When Ba2PtSe (P4/mmm) is calculated with r2SCAN + spin-orbit coupling, the energy separation of the spin-split valence bands is 0.00 meV, the valence-band spin-splitting coefficient α is 0.00 eV Å, the spin splitting ΔCB is 0.00 meV and the spin-splitting parameter α of the conduction band is 0.00 eV Å.

When KOsCl2F6 (Pmmn) is calculated with r2SCAN+rVV10 shifted to the HSE06 gap, the long-wavelength index of refraction is 1.51, the electronic contribution to the dielectric constant is 2.29, the refractive index at 589 nm is 1.53, the double refraction at long wavelengths is 0.104, the Δn at 589 nm is 0.109 and the Vd is 42.

We ran HSE06 hybrid DFT on RbO2H2F (P-42_1m) and found that its theoretical energy band gap is 6.63 eV.

We ran r2SCAN meta-GGA on CeCoC2 (Cc) and found that its g(EF) is 0.65 per eV per atom.

We ran HSE06 hybrid DFT on Ca2MgCrN4 (Pmn2_1) and found that its theoretical energy band gap is 2.64 eV.

When CaMgO2 (Pnma) is calculated with r2SCAN meta-GGA, the elastic stiffness constant C11 is 294 GPa, the elastic stiffness constant C12 is 53.6 GPa, the elastic stiffness constant C13 is 42.3 GPa, the elastic stiffness constant C22 is 239 GPa, the elastic stiffness constant C23 is 67.1 GPa and the elastic stiffness constant C33 is 285 GPa.

We ran r2SCAN meta-GGA on La3CuAu2In3 (P-62m) and found that its optical dielectric constant (real part, 633 nm) is -4.8 and its dielectric loss factor ε″ at 633 nm wavelength is 21.

We ran r2SCAN meta-GGA on LaYZnIn (F-43m) and found that its unscreened intraband plasma energy is 3.22 eV, its lowest volume plasmon energy Ep is 11.93 eV, its absorptance averaged over the solar spectrum in the opaque limit is 43 %, its light transmittance τv of a 10 nm layer is 20 % and its average interband contribution to Im(ε) in the 800–2500 nm range is 30.

When Ca2YPt9 (R-3m) is calculated with r2SCAN meta-GGA, the average Bader volume per Ca atom is 12.5 Å³, the average Bader volume per Y atom is 15.3 Å³ and the average Bader volume per Pt atom is 19.9 Å³.

We ran r2SCAN + spin-orbit coupling on CrMnP (P-62m) and found that its magnetic polarization J (spin only) is 0.43 T.

We ran r2SCAN+rVV10 on BaTl2Sb (P4mm) and found that its ε″ (interband, 0.5 eV) is 0.03, its ε″ (interband, 0.75 eV) is 0.27, its ε″ (interband, 1 eV) is 2.5, its ε″ (interband, 1.25 eV) is 10, its ε″ (interband, 1.5 eV) is 24 and its ε″ (interband, 2 eV) is 20.

When RbBiF4 (Pmmn) is calculated with r2SCAN shifted to the HSE06 gap + spin-orbit coupling, the long-wavelength index of refraction is 1.64, the electronic contribution to the dielectric constant is 2.68, the refractive index at 589 nm is 1.66, the double refraction at long wavelengths is 0.022, the Δn at 589 nm is 0.027 and the Vd is 37.

When Sr2CaLaS4 (P2/m) is calculated with r2SCAN+rVV10, the elastic stiffness constant C44 is 54.0 GPa, the elastic stiffness constant C55 is 52.6 GPa, the elastic stiffness constant C66 is 41.2 GPa, the elastic stiffness constant C15 is -17.3 GPa, the elastic stiffness constant C25 is 17.9 GPa and the elastic stiffness constant C35 is -0.3 GPa.

We ran r2SCAN meta-GGA on Zn3B7O13Cl (F-43c) and found that its 3p orbital population per Cl atom (occupied states) is 5.7 and its band center ε_3p − E_VBM of occupied Cl states is -0.58 eV.

When C14H13BN6ORuS (P-1) is calculated with r2SCAN+rVV10, the 3p orbital population per S atom (occupied states) is 3.7 and the band center ε_3p − E_VBM of occupied S states is -4.48 eV.

We ran r2SCAN shifted to the HSE06 gap on NASICON-type KZr2(AsO4)3 and found that its refractive index for 589 nm light polarised normal to the c axis is 1.70 and its c-axis refractive index at 589 nm is 1.72.

We ran r2SCAN meta-GGA on TlRh(SO4)2 (C2/m) and found that its 3p orbital population per S atom (occupied states) is 1.2, its band center ε_3p − E_VBM of occupied S states is -7.49 eV, its 2p orbital population per O atom (occupied states) is 4.8 and its band center ε_2p − E_VBM of occupied O states is -4.34 eV.

When SrAu2In2 (I4/mmm) is calculated with r2SCAN meta-GGA (remark: metallic, and in good metals electrons carry most of the heat), the Pugh's ductility index (B/G) is 3.44, the speed of sound (longitudinal) is 3.14 km s⁻¹, the sound velocity vT (shear mode) is 1.44 km s⁻¹, the average speed of sound is 1.62 km s⁻¹, the TD is 165 K and the κL,min is 0.39 W/(m K).

We ran r2SCAN meta-GGA on CoPt3 (Pmmm) and found that its net magnetization is 0.79 Bohr magnetons per atom. In the lab, Co0.25Pt0.75 (Pm-3m) shows a saturation moment per atom of 0.61 μB.

We ran r2SCAN+U+rVV10 on NH4VO(PO4)·H2O (P2_1) and found that its net magnetization is 0.07 Bohr magnetons per atom.

When Sr5(PO4)3(OH) (P6_3) is calculated with r2SCAN meta-GGA, the 1s orbital population per H atom (occupied states) is 0.3, the band center ε_1s − E_VBM of occupied H states is -4.45 eV, the 3p orbital population per P atom (occupied states) is 1.0, the band center ε_3p − E_VBM of occupied P states is -4.48 eV, the 2p orbital population per O atom (occupied states) is 5.1 and the band center ε_2p − E_VBM of occupied O states is -2.11 eV.

When YCl3 (C2/m) is calculated with HSE06 hybrid DFT, the theoretical min. direct gap is 6.03 eV and the theoretical Eg (with SOC) is 5.90 eV.

When LiAg2CeCl8 (P2/m) is calculated with r2SCAN+rVV10, the net magnetization is 0.08 Bohr magnetons per atom.

We ran r2SCAN meta-GGA on SrMg2Pd3 (P6/mmm) and found that its strontium electric field gradient (Vzz) is 1.40 ×10²¹ V/m², its Sr quadrupolar asymmetry parameter ηQ is 0.00, its modulus of the strontium nuclear quadrupole coupling e²Qq/h is 10.3 MHz, its highest Sr NQR frequency is 1.72 MHz, its magnesium electric field gradient (Vzz) is -2.06 ×10²¹ V/m² and its Mg quadrupolar asymmetry parameter ηQ is 0.00.